Q: What does DFT (PBEsol) give for ZrTaB<sub>2</sub> (space group P4/mmm)?
A: The elastic constant C<sub>13</sub> is 78.72 GPa, the elastic constant C<sub>33</sub> is 492.7 GPa, the elastic constant C<sub>44</sub> is 101.1 GPa, the polarization-averaged intraband plasma energy is 6.333 eV, the in-plane Drude plasma frequency is 6.327 eV and the c-axis Drude plasma frequency is 6.343 eV.

Q: What does DFT (PBEsol) give for InGa2AlAs4 (space group P-4m2)?
A: The effective mass of electrons is 0.03 m_0.

Task: estimate the rSCAN result for CuAl<sub>2</sub> (space group P-3m1).
Answer: DOS near E<sub>F</sub> (about ±0.2 eV) 0.213 states/eV per atom

Q: What does DFT (PBEsol) give for hcp Zn (space group P6<sub>3</sub>/mmc)?
A: The incompressibility is 75 GPa.
As measured, it has a bulk modulus of 60 GPa.

Task: estimate the DFT (PBEsol) result for hexagonal WC ([0001] axis strained uniaxially by -1.2%).
Answer: mean atomic volume 10.2 Å^3/atom
As measured, unstrained WC (P-6m2) has a volume of 10.38 Å³/atom (300 K, diffraction).

Q: What does SevenNet-l3i5 (machine-learned potential) give for AgCuAl<sub>3</sub> (space group P3m1)?
A: The E<sub>f</sub> is -0.07 eV atom⁻¹.

Task: estimate the GW (G0W0 from PBEsol) result for α-Li<sub>2</sub>O ((111) biaxial strain, ε<sub>∥</sub> = +2.4%, ε<sub>⊥</sub> = 0).
Answer: computed lowest direct bandgap 7.403 eV

Task: estimate the SCAN result for ScYGaN<sub>3</sub> (space group P3m1).
Answer: computed energy gap 1.20 eV

Q: What does DFT (PBE) give for bcc Ta ((001) biaxial strain, ε<sub>∥</sub> = +3%, ε<sub>⊥</sub> = 0)?
A: The DOS near E<sub>F</sub> (about ±0.2 eV) is 1.451 states/eV per atom, the mean Fermi velocity ⟨v<sub>F</sub>⟩ is 5.424 10⁵ m/s, the polarization-averaged intraband plasma energy is 8.134 eV, the in-plane Drude plasma frequency is 8.018 eV, the c-axis Drude plasma frequency is 8.361 eV and the ⟨ρλ⟩ (orientational average) is 4.574 10⁻¹⁶ Ω m².
When unstrained Ta (Im-3m) is measured, the plasma energy is 6.2 eV and the plasma energy is 7.2 eV (295 K, Drude fit).

Q: What does r2SCAN+rVV10 give for ScYAlN<sub>3</sub> (space group P3m1)?
A: The computed energy gap is 0.69 eV.

Q: What does PET-OMAD-S (machine-learned potential) give for GaIn2P3 (space group P3m1)?
A: The elastic constant C<sub>44</sub> is 29.55 GPa, the Poisson's ratio ν<sub>H</sub> in the Hill approximation is 0.289, the theoretical Vickers hardness (H<sub>v</sub>, empirical model) is 5.072 GPa, the v<sub>L</sub> (polycrystal) is 4.964 km/s, the transverse acoustic velocity v<sub>T</sub> in polycrystalline form is 2.705 km/s and the Θ<sub>D</sub> (elastic) is 312.9 K.

Task: estimate the DFT (PBEsol) result for rutile-type PdF<sub>2</sub>.
Answer: lowest optical phonon frequency at Γ (imaginary shown as negative) -42.19 1/cm

Task: estimate the HSEsol result for CdS (space group P6<sub>3</sub>/mmc) (remark: doubtful: it includes the strain energy of another functional's geometry).
Answer: total energy per atom referenced to the wurtzite (B4) structure 154.5 meV/atom

Task: estimate the DFT (r2SCAN) result for W<sub>2</sub>VN<sub>3</sub> (space group P-6m2) (remark: doubtful).
Answer: bulk resistivity at room temperature 23.8 uOhm cm

Task: estimate the DFT (PBEsol) result for AgPN2 (space group I-42d).
Answer: E<sub>f</sub> -0.17 eV atom⁻¹

Q: What does PET-MAD-S 1.6 (machine-learned potential) give for KZnSb (space group P-6m2)?
A: The isotropic average of the lattice thermal conductivity tensor at room temperature is 4.295 W/(m K), the lattice thermal conductivity perpendicular to the c axis at room temperature is 5.830 W/(m K), the κ<sub>L</sub> along the c axis at room temperature is 1.225 W/(m K) and the mean κ<sub>lat</sub> of the monoisotopic crystal at room temperature is 4.388 W/(m K).

Q: What does DFT (PBEsol) give for otavite (CdCO3) (space group R-3c) (+1.5% uniaxial strain along [0001], other dimensions held)?
A: The average distance from each atom to its closest neighbor is 1.496 Å, the minimum first-shell coordination distance d<sub>min</sub> of Cd is 2.307 Å and the longest center-to-vertex distance in the Cd coordination polyhedron is 2.307 Å.

Task: estimate the DFT (PBEsol) result for tetragonal ZrO<sub>2</sub> (5 GPa).
Answer: volume change -2.489 %

Task: estimate the DFT (PBE) result for alpha-Ca (1 GPa).
Answer: mean atomic volume 38.4 Å^3/atom
In experiments on Ca (Fm-3m) at ambient pressure, the volume is 43.93 Å³/atom (298 K, diffraction).

Task: estimate the DFT (PBEsol) result for CuAu-ordered GaSb<sub>0.5</sub>As<sub>0.5</sub>.
Answer: mass density 5.458 g/cm^3, average distance from each atom to its closest neighbor 2.523 Å, average distance between Sb and its 4 nearest neighbours 2.612 Å and average distance between As and its 4 nearest neighbours 2.493 Å

Task: estimate the SevenNet-0 (machine-learned potential) result for Ti<sub>4</sub>V<sub>2</sub>CN (space group P-3m1) (remark: doubtful: the cell is unstable against strain in DFT).
Answer: incompressibility 154 GPa

Q: What does vdW-DF2 give for AgAl<sub>3</sub> (space group P-6m2)?
A: The DOS near E<sub>F</sub> (about ±0.2 eV) is 0.336 states/eV per atom and the mean Fermi velocity ⟨v<sub>F</sub>⟩ is 10.78 10⁵ m/s.

Q: What does hybrid DFT (HSE06) give for 2H-Si<sub>0.5</sub>Ge<sub>0.5</sub> (biaxially strained by +2.4% in the (0001) plane)?
A: The computed lowest direct bandgap is 0.677 eV.

Q: What does DFT (PBEsol) give for LuCdGe (space group P6<sub>3</sub>mc)?
A: The incompressibility is 77 GPa.

Q: What does DFT-LDA give for rock-salt CaS (space group Fm-3m) (at 2 GPa)?
A: The harmonic mean of the directional hole effective masses is 0.437 m_0.

Task: estimate the DFT (PBEsol) result for CuRh<sub>3</sub> (space group Pm-3m).
Answer: transverse acoustic velocity v<sub>T</sub> in polycrystalline form 3.022 km/s and Θ<sub>D</sub> (elastic) 427.1 K

Task: estimate the GW (G0W0 from PBE) result for MgCaO<sub>2</sub> (space group R-3m).
Answer: computed lowest direct bandgap 6.410 eV

Q: What does DFT (PBEsol) give for antifluorite Rb<sub>2</sub>S (space group Fm-3m) (4 GPa)?
A: The cell length a is 7.276 Å, the mass density is 3.501 g/cm^3, the average distance from each atom to its closest neighbor is 3.150 Å, the minimum first-shell coordination distance d<sub>min</sub> of S is 3.150 Å, the longest center-to-vertex distance in the S coordination polyhedron is 3.150 Å and the volume change is -14.69 %.
Experimentally, Rb2S (Fm-3m) at ambient pressure has a = 7.65 Å and a density of 2.91 g/cm³ (293 K).

Task: estimate the DFT (PBEsol) result for AgAu<sub>3</sub> (space group P-3m1).
Answer: mean atomic volume 16.9 Å^3/atom

Task: estimate the rSCAN result for zinc-blende AlP (space group F-43m) (at 4 GPa).
Answer: computed energy gap 1.84 eV
Measurements on AlP (zincblende, F-43m) at ambient pressure find a band gap of 2.41 eV (300 K, indirect).

Task: estimate the DFT (PBEsol) result for HfTaCu<sub>2</sub> (space group P-6m2) (remark: without LO-TO splitting).
Answer: highest-frequency Γ mode without LO–TO splitting 204 1/cm

Task: estimate the DFT (PBEsol) result for rock-salt CaTe (space group Fm-3m).
Answer: incompressibility 41 GPa
Measurements on it find a bulk modulus of 42 GPa (powder).